Calculated properties

DFT-HSE06 gives Ba2ZnF6 (I4/mmm) (-1% biaxial strain in the (110) plane) a cell length a of 4.138 Å, a cell parameter along the c axis of 16.05 Å, a ρ of 5.488 g cm⁻³, a ⟨dNN⟩ of 2.265 Å, a min. Zn–1NN distance of 1.951 Å and a maximum first-shell bond length around zinc of 2.069 Å.

DFT-r2SCAN gives ordered BaZn2Si1.5Ge0.5O7 (Pm, #6) a cell length a of 7.612 Å, a b-axis lattice constant of 6.648 Å, a cell parameter along the c axis of 7.653 Å, a ρ of 4.429 g cm⁻³, a ⟨dNN⟩ of 1.783 Å and a lattice angle β of the conventional cell of 117.4 °.

DFT-r2SCAN gives ordered Mg0.5Zn0.5O (C2/m, #12) (-3% (001) biaxial strain) a cell length a of 19.06 Å, a b-axis lattice constant of 2.908 Å, a cell parameter along the c axis of 5.292 Å, a ρ of 5.534 g cm⁻³, a ⟨dNN⟩ of 2.068 Å and a min. Zn–1NN distance of 2.082 Å.

r2SCAN+rVV10 gives NbPt2Se3Te3 (Cm, #8) (under 4 GPa) a cell length a of 18.86 Å, a b-axis lattice constant of 3.730 Å, a cell parameter along the c axis of 5.796 Å, a ρ of 8.986 g cm⁻³, a ⟨dNN⟩ of 2.557 Å and an average of the 8 shortest interatomic distances from the Nb site of 2.826 Å.

r2SCAN+D3(BJ) gives C4N5S3 (P-1, #2) a cell length a of 4.156 Å, a b-axis lattice constant of 8.408 Å, a cell parameter along the c axis of 9.909 Å, a ρ of 2.193 g cm⁻³, a ⟨dNN⟩ of 1.427 Å and a min. S–1NN distance of 1.619 Å. Measurements on C4N5S3 (P-1) find a = 4.446, b = 8.407, c = 9.671 Å (single crystal, 293 K, single-crystal X-ray diffraction, on the paper's own axes).

DFT-r2SCAN gives Si3Ge5O16 (P1) (at 6 GPa) a cell length a of 7.063 Å, a b-axis lattice constant of 7.129 Å, a cell parameter along the c axis of 7.234 Å, a ρ of 4.149 g cm⁻³, a ⟨dNN⟩ of 1.650 Å and a min. Si–1NN distance of 1.590 Å.

DFT-PBEsol gives L12 Fe3Ga (Pm-3m) a cell length a of 3.598 Å, a ρ of 8.457 g cm⁻³, a ⟨dNN⟩ of 2.544 Å, a min. Ga–1NN distance of 2.544 Å and a maximum first-shell bond length around gallium of 2.544 Å. In experiments on it, a = 3.701 Å (diffraction).

DFT-r2SCAN predicts that TaW3Mo4Ru4Pt4 (Immm) (-4.5% biaxial strain in the (001) plane) has a cell length a of 7.472 Å, a b-axis lattice constant of 7.477 Å, a cell parameter along the c axis of 8.168 Å, a ρ of 16.75 g cm⁻³, a ⟨dNN⟩ of 2.630 Å and a min. W–1NN distance of 2.612 Å.

HSE06+D3 gives C2H6Cl5SeTa (Cmc21, #36) (under 0.5 GPa) a cell length a of 8.039 Å, a b-axis lattice constant of 11.93 Å, a cell parameter along the c axis of 10.72 Å, a ρ of 3.020 g cm⁻³, a ⟨dNN⟩ of 1.631 Å and a min. H–1NN distance of 1.085 Å.

DFT-HSE06 predicts that Ga2Al4N3P3 (Cm, #8) (-1% (100) biaxial strain) has a cell length a of 18.26 Å, a b-axis lattice constant of 3.452 Å, a cell parameter along the c axis of 5.638 Å, a ρ of 3.574 g cm⁻³, a ⟨dNN⟩ of 2.015 Å and a min. Al–1NN distance of 1.873 Å.

DFT-HSE06 predicts that Ba2MnP2O8 (C2/m, #12) has a cell length a of 12.21 Å, a b-axis lattice constant of 5.292 Å, a cell parameter along the c axis of 6.893 Å, a ρ of 4.008 g cm⁻³, a ⟨dNN⟩ of 1.753 Å and a lattice angle β of the conventional cell of 104.8 °.

r2SCAN+D3(BJ) predicts that IrSnS4 (P2/m) has a cell length a of 5.033 Å, a b-axis lattice constant of 3.619 Å, a cell parameter along the c axis of 6.332 Å, a ρ of 6.322 g cm⁻³, a ⟨dNN⟩ of 2.398 Å and a lattice angle β of the conventional cell of 90.38 °.

DFT-PBEsol gives Cr3Rh13 (Amm2, #38) (under 4 GPa) a cell length a of 7.430 Å, a b-axis lattice constant of 7.445 Å, a cell parameter along the c axis of 7.505 Å, a ρ of 11.95 g cm⁻³, a ⟨dNN⟩ of 2.570 Å and a min. Rh–1NN distance of 2.531 Å.

DFT-HSE06 gives ordered CoPTe0.625Se0.375 (P1, #1) (-3% (001) biaxial strain) a cell length a of 5.546 Å, a b-axis lattice constant of 5.648 Å, a cell parameter along the c axis of 11.58 Å, a ρ of 7.298 g cm⁻³, a ⟨dNN⟩ of 2.258 Å and a min. Se–1NN distance of 2.319 Å.

DFT-r2SCAN predicts that KReBr6 (R-3, #148) (-2% (0001) biaxial strain) has a cell length a of 6.846 Å, a cell parameter along the c axis of 19.26 Å, a ρ of 4.491 g cm⁻³, a ⟨dNN⟩ of 2.585 Å, a min. Br–1NN distance of 2.481 Å and a maximum first-shell bond length around bromine of 2.481 Å.

rVV10 gives NbMn2Te6 (C2/m, #12) (-0.8% (010) biaxial strain) a cell length a of 14.93 Å, a b-axis lattice constant of 3.785 Å, a cell parameter along the c axis of 8.889 Å, a ρ of 6.798 g cm⁻³, a ⟨dNN⟩ of 2.671 Å and a min. Mn–1NN distance of 2.627 Å.

DFT-r2SCAN gives Co5Ni2Ge4 (P3m1, #156) a cell length a of 3.955 Å, a cell parameter along the c axis of 9.905 Å, a ρ of 8.693 g cm⁻³ and a ⟨dNN⟩ of 2.352 Å.

DFT-r2SCAN predicts that NaCl (R3m, #160) (+3% (11-20) biaxial strain) has a cell length a of 4.466 Å, a cell parameter along the c axis of 42.68 Å, a ρ of 1.638 g cm⁻³, a ⟨dNN⟩ of 2.677 Å, a min. Cl–1NN distance of 2.672 Å and a maximum first-shell bond length around chlorine of 2.706 Å. Experimentally, unstrained NaCl (rocksalt, Fm-3m) has a density of 2.163 g/cm³ (single crystal).

DFT-HSE06 predicts that ordered Mg0.5Hg0.5GeP2 (I-4, #82) (-1.2% uniaxial strain parallel to [001]) has a cell length a of 5.752 Å, a cell parameter along the c axis of 10.64 Å, a ρ of 4.660 g cm⁻³, a ⟨dNN⟩ of 2.381 Å, a min. P–1NN distance of 2.327 Å and a maximum first-shell bond length around phosphorus of 2.562 Å.

DFT-r2SCAN gives NbP2 (C2/m, #12) (-1% (010) biaxial strain) a cell length a of 8.782 Å, a b-axis lattice constant of 3.313 Å, a cell parameter along the c axis of 7.482 Å, a ρ of 5.404 g cm⁻³, a ⟨dNN⟩ of 2.445 Å and a min. Nb–1NN distance of 2.562 Å. Experimentally, unstrained NbP2 (C2/m) has a density of 5.392 g/cm³ (X-ray).

r2SCAN+D3(BJ) gives C20H14N2O8 (P-1, #2) (remark: doubtful: two programs disagree under rVV10) a cell length a of 3.682 Å and a min. O–1NN distance of 1.029 Å. Experimentally, C20H14N2O8 (P-1) has a = 10.261, b = 12.294, c = 3.775 Å (single crystal, 296 K, single-crystal diffraction, on the paper's own axes).

DFT-r2SCAN gives Ni4Ru3Al (Pmmm, #47) (+0.75% (001) biaxial strain) a cell length a of 3.665 Å, a b-axis lattice constant of 3.666 Å, a cell parameter along the c axis of 7.195 Å, a ρ of 9.705 g cm⁻³, a ⟨dNN⟩ of 2.563 Å and a min. Al–1NN distance of 2.568 Å.

HSE06+D3 gives C6I6 (P21/c, #14) (-0.75% (001) biaxial strain) a cell length a of 8.857 Å, a b-axis lattice constant of 4.464 Å, a cell parameter along the c axis of 18.04 Å, a ρ of 4.316 g cm⁻³, a ⟨dNN⟩ of 1.746 Å and a min. I–1NN distance of 2.087 Å. In the lab, C6I6 (P21/c) shows a = 8.87, b = 4.29 Å (on the paper's own axes).

DFT-r2SCAN gives LaYNi4Ga2 (P-6m2, #187) (+1.2% (0001) biaxial strain) a cell length a of 4.188 Å, a cell parameter along the c axis of 9.191 Å, a ρ of 7.160 g cm⁻³, a ⟨dNN⟩ of 2.531 Å, a min. La–1NN distance of 2.828 Å and a maximum first-shell bond length around lanthanum of 3.423 Å.

r2SCAN+D3(BJ) gives TaPtSe4 (P2/m, #10) (under 0.5 GPa) a cell length a of 5.889 Å, a b-axis lattice constant of 3.636 Å, a cell parameter along the c axis of 6.265 Å, a ρ of 8.565 g cm⁻³, a ⟨dNN⟩ of 2.545 Å and a min. Ta–1NN distance of 2.556 Å.

HSE06+D3 gives SOCl2 (P21/c, #14) (under 1 GPa) a cell length a of 8.690 Å, a b-axis lattice constant of 5.731 Å, a cell parameter along the c axis of 7.474 Å, a ρ of 2.156 g cm⁻³, a ⟨dNN⟩ of 1.743 Å and a min. O–1NN distance of 1.430 Å.

DFT-r2SCAN predicts that InAlBAs3 (P3m1, #156) (P3m1-ordered, unlike-pair fraction 33%) has a cell length a of 3.907 Å, a cell parameter along the c axis of 9.811 Å, a ρ of 4.833 g cm⁻³ and a ⟨dNN⟩ of 2.311 Å.

r2SCAN+rVV10 gives W2TiMoTe8 (P3m1, #156) (-1.6% uniaxial strain parallel to [1-100]) a cell length a of 3.552 Å, a cell parameter along the c axis of 28.39 Å, a ρ of 8.121 g cm⁻³, a ⟨dNN⟩ of 2.727 Å, a min. Mo–1NN distance of 2.719 Å and a maximum first-shell bond length around molybdenum of 2.733 Å.

DFT-PBEsol gives HgTe (P63/mmc, #194) (under 0.5 GPa) (remark: doubtful: the k-mesh, or the interpolation on it, may be too coarse) a cell length a of 4.844 Å, a cell parameter along the c axis of 6.515 Å, a ⟨dNN⟩ of 2.797 Å, a min. Te–1NN distance of 2.797 Å and a maximum first-shell bond length around tellurium of 2.797 Å.

DFT-r2SCAN predicts that Zr2Nb2Ge3 (C2/m, #12) (+1.5% (001) biaxial strain) has a cell length a of 10.82 Å, a b-axis lattice constant of 3.733 Å, a cell parameter along the c axis of 7.112 Å, a ρ of 7.373 g cm⁻³, a ⟨dNN⟩ of 2.700 Å and a min. Ge–1NN distance of 2.646 Å.

DFT-PBEsol gives MnPt4CoNi3 (Imm2, #44) (+1% (001) biaxial strain) a cell length a of 3.700 Å, a b-axis lattice constant of 8.052 Å, a cell parameter along the c axis of 7.875 Å, a ρ of 15.15 g cm⁻³, a ⟨dNN⟩ of 2.561 Å and a min. Ni–1NN distance of 2.456 Å.

DFT-PBEsol predicts that Mn5Co6Si (Immm, #71) (+1.5% (001) biaxial strain) has a cell length a of 4.012 Å, a b-axis lattice constant of 5.687 Å, a cell parameter along the c axis of 11.76 Å, a ρ of 8.128 g cm⁻³, a ⟨dNN⟩ of 2.412 Å and a min. Si–1NN distance of 2.405 Å.